Simulation summary

compound, space group, system, functional, result, measured
tungsten phosphide, F-43m, -, r2SCAN, energy of formation 0.56 eV/atom, -
ordered W0.5Mo0.5Te2, P-6m2, -, r²SCAN+rVV10, bulk modulus 40 GPa, -
VWN2, Imm2, -1% [100] uniaxial strain, PBE, volume 9.5 Å³/atom, -
hexagonal praseodymium(III) oxide, -, -3% [1-100] uniaxial strain, PBE, volume 15.3 Å³/atom, unstrained Pr2O3 (P321): volume = 15.40 Å³/atom (diffraction)